r2SCAN+rVV10 predicts that Rb₂LiSc₃S₆ (space group R3m, #160) has an atomic volume of 22.5 Å3/atom.
r2SCANh gives Cs₃Al₂H₉ (space group P6₃/mmc, #194) an atomic volume of 17.9 Å3/atom.
r²SCAN gives BaGa₂MoS₆ (space group P2₁, #4) an atomic volume of 25.4 Å3/atom.
r2SCAN+rVV10 predicts that PdZrF₈ (space group P2₁/c, #14) has an atomic volume of 12.6 Å3/atom.
r2SCAN+rVV10 gives MoSiO5 (space group P4/n) an atomic volume of 11.8 Å3/atom.
r2SCAN+U predicts that CuMgCoO₃ (space group P3m1, #156) has an atomic volume of 10.6 Å3/atom.
r2SCAN+rVV10 gives V₃As₂Se₃ (space group Cm, #8) an atomic volume of 18.6 Å3/atom.
r2SCAN+rVV10 predicts that CuC (space group Cmcm, #63) has an atomic volume of 10.6 Å3/atom.
r²SCAN gives GaSi (space group R-3m) an atomic volume of 21.6 Å3/atom.
r2SCAN+rVV10 gives MgGe₂Se₅ (space group P1̄, #2) an atomic volume of 25.7 Å3/atom.
r²SCAN predicts that CaSnO₃ (space group R3̄, #148) has an atomic volume of 13.4 Å3/atom. Experimentally, it has a volume of 13.29 Å³/atom (diffraction).
r2SCAN+U predicts that TiO(OH) (space group Pnma, #62) has an atomic volume of 9.3 Å3/atom.